Compound & Space group & Case & Functional & Remark & Result & expt. \\
\hline
V$_3$ZrO$_9$ & P$\bar{1}$ & - & r2SCAN+U & - & density 3.42 g/cm³; energy above competing phases 47 meV/atom & - \\
AgCuHgSnTe4 & I-4 & - & r2SCAN+rVV10 & - & density 6.60 g/cm³; energy above competing phases 9 meV/atom; cohesive energy 2.82 eV/atom & - \\
NbTiBiO$_6$ & P1 & neutral missing oxygen atom & r2SCAN+U with the RPA's correction & - & energy of a vacancy of O with the RPA's correction 4.42 eV & - \\
AlWSi & P3$_2$12 & (10$\bar{1}$1) face & DFT-LDA & - & surface energy 2.5 J/m² & - \\
Zr3Tc2Tl & P4/mmm & - & r2SCAN meta-GGA & - & shear modulus 54 GPa; Young's modulus 144 GPa & - \\
zinc-blende carborundum & - & - & a search for surface states (r2SCAN) & - & theoretical reach of empty surface states into the gap 0.57 eV; theoretical reach of filled surface states into the gap 0.54 eV; theoretical part of the gap that surface states fill 1.10 eV & - \\
Fe$_2$Ca$_4$O$_7$ & Cmce & - & r2SCAN meta-GGA & - & volume 13 Å³ per atom & - \\
Be$_8$TiSi$_7$As$_4$P$_{12}$ & P1 & - & HSE06 hybrid DFT & - & net magnetic moment 0.0 μB per atom & - \\
Cd12Zn3PdTe16 & Fmm2 & - & r2SCAN+rVV10 & - & largest atomic moment 0.67 μB; magnetisation 0.02 T & - \\
ZnCd$_2$Te$_3$ & Cc & - & r2SCAN meta-GGA & - & bulk modulus 43 GPa & - \\
AgYBaSe$_3$ & Cmcm & - & HSE06 hybrid DFT & - & complexity factor of the holes in HSE06 0.9; hole mass in HSE06, in the lightest direction 0.38 mₑ; hole mass in HSE06, in the heaviest direction 1.06 mₑ; least vertical distance from the holes' band to the next, near its edge, in HSE06 0.09 eV; assured complexity factor of the holes in HSE06 0.9; assured density-of-states mass of the holes in HSE06 0.54 mₑ & - \\
RuLa$_3$Sr & Pm$\bar{3}$m & - & r2SCAN meta-GGA & - & shear modulus 15 GPa; Young's modulus 41 GPa & - \\
GaBiO$_4$ & Cmmm & - & r2SCAN meta-GGA & - & Debye mean of the sound speeds 3.45 km/s; highest sound speed in any direction 7.34 km/s; lowest sound speed in any direction 2.14 km/s; acoustic impedance of a polycrystal 48.4 MRayl; least lattice thermal conductivity at 300 K by Cahill's model 1.13 W/(m K) & - \\
Mo$_4$Ta$_3$Ti$_2$ & P$\bar{3}$m1 & (11$\bar{2}$0) face & the study of adsorption in BEEF-vdW (on RPBE's structures) & - & spread of the adsorption energy of CO over BEEF-vdW's ensemble 0.20 eV & - \\
InIrO4 & P2/c & (100) surface & r2SCAN meta-GGA & - & surface energy 1.2 J/m² & - \\
V$_2$Ni$_3$Li$_4$Sb$_3$O$_{16}$ & Cm & - & r2SCAN+U & - & formation energy -1.9 eV per atom & - \\
Sr$_4$Ba$_3$O$_7$ & Immm & (107) face & r2SCAN meta-GGA & - & surface energy 0.5 J/m² & - \\
Y$_3$SiN$_2$ & P6$_3$/mmc & (20$\bar{2}$1) face & DFT-LDA & - & surface energy 1.4 J/m² & - \\
wurtzite GaN & P63mc & (10-10) surface & r2SCAN+rVV10 & - & semilocal electron affinity 3.66 eV; semilocal ionisation energy 6.01 eV & electron affinity 4.06 eV ((10-10) face, scanning tunnelling spectroscopy in vacuum); GaN (P63mc): ionisation energy 7.5 eV (p-type; sum of electron affinity and band gap) \\
RhTi$_5$ & P4/mmm & - & r2SCAN meta-GGA & - & density 5.77 g/cm³; energy above competing phases 50 meV/atom; cohesive energy 5.09 eV/atom; states at Fermi level 0.78 per eV per atom & - \\
Ga$_5$AuCa$_2$ & Cmcm & - & r2SCAN meta-GGA & - & net magnetic moment 0.0 μB per atom & - \\
Zr3Al2 & P4/mbm & - & r2SCAN meta-GGA & - & net magnetic moment 0.0 μB per atom & - \\
GaCo$_4$Ti$_3$ & R$\bar{3}$m & - & DFT (PBEsol) & - & net magnetic moment 0.4 μB per atom & - \\
Mg3Nb6O11 & P-3m1 & (01-11) surface & r2SCAN+rVV10 & may be polar & surface energy 1.9 J/m² & - \\
GeSb$_4$Se$_4$ & P$\bar{3}$m1 & - & r2SCAN+D4 & - & net magnetic moment 0.0 μB per atom & - \\
RhLuGe & Pnma & (201) face & r2SCAN+rVV10 & - & surface energy 1.9 J/m² & - \\
CoMgO$_3$ & Cmcm & - & r2SCAN meta-GGA & - & net magnetic moment 0.2 μB per atom & - \\
RuRb$_4$O$_4$ & C2/m & - & r2SCAN meta-GGA & - & formation energy -1.4 eV per atom & - \\
Cs2CaH4 & I4/mmm & - & HSE06 hybrid DFT & - & theoretical least direct gap 4.08 eV & - \\
In$_2$SbTe$_3$ & Immm & - & r2SCAN+rVV10 & - & shear modulus 20 GPa; Young's modulus 53 GPa & - \\
Al$_7$MnBe$_8$Si$_8$N$_{24}$ & P1 & - & r2SCAN meta-GGA & the magnetic order is undecided & net magnetic moment 0.1 μB per atom & - \\
Zr$_2$Sr$_3$O$_7$ & I4/mmm & - & DD-r2SCANH with spin-orbit coupling & - & theoretical band gap 5.9 eV & - \\